Calculated properties

At the DFT-r2SCAN level, the (001) surface of RaPd3P2 (space group C2/m) shows a surface formation energy of 0.65 J m-2.
At the DFT-HSE06 level, strontium iron oxide (Sr3FeO6) (space group P21/c) shows a calculated minimum vertical gap between the valence and conduction bands of 0.56 eV.
At the DFT-r2SCAN level, GaAlP2O8 (space group C2) shows a bulk modulus B_0 of 15 GPa. As measured, Al0.5Ga0.5PO4 (alloy, C2221) has a bulk modulus of 19 GPa (synchrotron X-ray diffraction in a diamond anvil cell).
At the DFT-r2SCAN level, Pr2PbSi2Se8 (space group Cc) shows a mean atomic volume of 27.8 A^3/atom.
At the r²SCAN+rVV10 level, barium digermanate (space group Cmce) shows a mean atomic volume of 12.1 A^3/atom.
According to DFT-r2SCAN, the (001) surface of SrMg2Ga2N4 (space group C2/m) (remark: may be polar) has a surface formation energy of 2.12 J m-2.
At the DFT-r2SCAN level, the (011) surface plane of barium copper oxide (Ba10Cu5O17) (space group P-1) shows an ionization potential (IP) of 2.42 eV.
According to DFT-r2SCAN, iron germanide (Fe5Ge2) (space group R-3m) has a shear modulus of elasticity of 36 GPa and a Young's modulus (Y) of 100 GPa.